Simulation summary

LDA predicts that CsAu2Br3 (No. 63) (remark: doubtful: it includes the strain energy of another functional's geometry) has a formation energy of -0.7 eV atom⁻¹.

rev-vdW-DF2 gives a nanosheet of WMoO6 (uniaxial strain ε_xx = +1.5%, x ∥ shortest lattice vector) a theoretical electronic band gap of 0.8 eV.

MACE-MPA-0 (machine-learned potential) gives a sheet of In2SeS (remark: without LO-TO splitting) a highest optical phonon frequency at Γ of 260 cm⁻¹.

In the lab, unstrained HFeO2 (Cmc21) shows a volume of 9.31 Å³/atom (diffraction). PBEsol predicts that HFeO2 (Pmn21) (+0.8% biaxial strain in the (001) plane) has a volume of 7 Å³/atom.

PBE+D3(BJ) predicts that In8Se5S3 (No. 156) ([1-100], [11-20] shear strain component = +2.25%) has an energy relative to the unstrained structure of 0.976 meV per atom and a shear stress of 0.502 GPa.

rSCAN predicts that V2O5 (No. 139) (1.5 GPa) has a near-Fermi-level density of states (DOS, window half-width ≈ 0.2 eV) of 0.265 states/eV per atom.

LDA gives GaAl5P6 (No. 8) (-0.8% axial strain in the [010] direction) (remark: doubtful) a conduction-band effective mass of 0.33 m₀.

LDA predicts that TiWAlC (No. 164) has a lattice parameter along the a axis of 2.990 Å, a c lattice constant of 13.46 Å, a density of 8.628 g/cm3 and a ⟨d_NN⟩ of 2.255 Å.

LDA gives MgGeN2 (No. 156) (-1.5% axial strain in the [0001] direction) an energy relative to the unstrained structure of 2.309 meV per atom and a uniaxial stress (tension positive) of -4.154 GPa.

When CdF2 (Fm-3m) is measured, the band gap is 8.0 eV (cubic fluorite). PBE0@PBE predicts that fluorite CdF2 (Fm-3m) has a theoretical electronic band gap of 5.9 eV.

PBE gives AlB2-type HfB2 (No. 191) (+3% axial strain in the [0001] direction) a near-Fermi-level density of states (DOS, window half-width ≈ 0.2 eV) of 0.096 states/eV per atom, an energy relative to the unstrained structure of 10.50 meV per atom and a uniaxial stress (tension positive) of 11.45 GPa.

PBE gives SnWSe5 (No. 31) (2.5 GPa) a volume of 26 Å³/atom.

PBE gives PtNiSi2 (No. 26) (-2% axial strain in the [010] direction) a largest Pt–ligand distance in the first coordination shell of 2.828 Å and a mean transverse normal strain of 0.670 %.

EAM (force field) predicts that Ti3Mo3Co7 (No. 160) has a second-order elastic constant C44 of 48.69 GPa.

PBE gives LiSc (No. 129) (P4/nmm atomic arrangement with 17% mixed pairs) a near-Fermi-level density of states (DOS, window half-width ≈ 0.2 eV) of 1.243 states/eV per atom.

GFN1-xTB (tight binding) predicts that GeSi3 (P-6m2) has a softest optical mode frequency at q = 0 (negative if unstable) of 61.56 cm⁻¹.

PBE gives Hf2Zr3MoN6 (No. 8) ((100)-plane biaxial strain: -2.25%) a volume of 11 Å³/atom.

PBEsol predicts that Ge3Si3N8 (No. 5) ((001)-plane biaxial strain: +1.5%) (remark: doubtful) has a harmonic average of the effective mass of holes over crystal directions of 1.422 m₀.

PBE predicts that NbMo (No. 221) has a bulk modulus B_0 of 217 GPa.

PET-OMAD-S (machine-learned potential) predicts that WTi2 (No. 139) ((001)-plane biaxial strain: -1.5%) has a volume of 16 Å³/atom.

r2SCAN gives GaBSb2 (No. 156) a near-Fermi-level density of states (DOS, window half-width ≈ 0.2 eV) of 0.057 states/eV per atom.

r2SCAN gives NaCrF4 (No. 14) a maximum site-projected spin moment of 2.850 Bohr magnetons.

When HgS (phase not stated) is measured, the formation enthalpy is -13.9 kcal/mol, or -0.301 eV/atom (298 K). PBEsol+SOC predicts that HgS (No. 186) (remark: doubtful: it includes the strain energy of another functional's geometry) has a formation energy of -0.2 eV atom⁻¹.

PBE predicts that KYAu2Al2 (No. 8) has a near-Fermi-level density of states (DOS, window half-width ≈ 0.2 eV) of 0.535 states/eV per atom.